Simulation summary

- trigonal Ag2 Bi1 In5 Ni2 [P3m1, trigonal]: PBEsol average volume per atom 21 Å3/atom
- orthorhombic Ta1 V1 W6 [Cmmm, orthorhombic]: PET-OMat-S (machine-learned potential) average volume per atom 16 Å3/atom
- monoclinic K2 Se1 Sn1 Te1 [P2_1/m, monoclinic], +1.5% [010] uniaxial strain: HSE06 average volume per atom 40 Å3/atom
- orthorhombic ordered Hf0.25Zr0.25Ti0.5NbGe [Amm2, orthorhombic]: PBEsol average volume per atom 17 Å3/atom
- tetragonal ordered Cd0.25Hg0.75Te [I-42m, tetragonal], +2% biaxial strain parallel to (100): r²SCAN average volume per atom 36 Å3/atom
- tetragonal C1 In2 Ir2 Ni4 [P4/mmm, tetragonal]: PBEsol average volume per atom 13 Å3/atom
- cubic ZrO2: SOGGA11 average volume per atom 11 Å3/atom; vs experiment: volume 11.34 Å³/atom (diffraction)
- orthorhombic Al1 Co3 Mo2 [Cmmm, orthorhombic], 2 GPa: SevenNet-l3i5 (machine-learned potential) average volume per atom 13 Å3/atom
- tetragonal Ir5 P5 Ta4 [I-4, tetragonal]: MACE-MPA-0 (machine-learned potential) average volume per atom 18 Å3/atom
- tetragonal Ni1 P2 Si1 [P-4m2, tetragonal]: LDA average volume per atom 16 Å3/atom
- monoclinic ordered Sn0.125Ge0.875Se0.5Te0.5 [Pm, monoclinic]: rev-vdW-DF2 average volume per atom 26 Å3/atom
- TiW8 [I4/mmm]: MACE-MPA-0 (machine-learned potential) average volume per atom 16 Å3/atom
- rhombohedral Na3 Te4 V1 [R3m, rhombohedral], 4.5 GPa: HSE06 average volume per atom 26 Å3/atom
- TaMo3Ru10Co2 [I4/mmm], at 5 GPa: PET-MAD-S 1.6 (machine-learned potential) average volume per atom 13 Å3/atom
- Zr3PbC [Cmcm], +1.6% biaxial strain in the (010) plane: PBEsol average volume per atom 19 Å3/atom
- orthorhombic Cu1 Ga1 Se4 Si1 [Ama2, orthorhombic]: r²SCAN average volume per atom 23 Å3/atom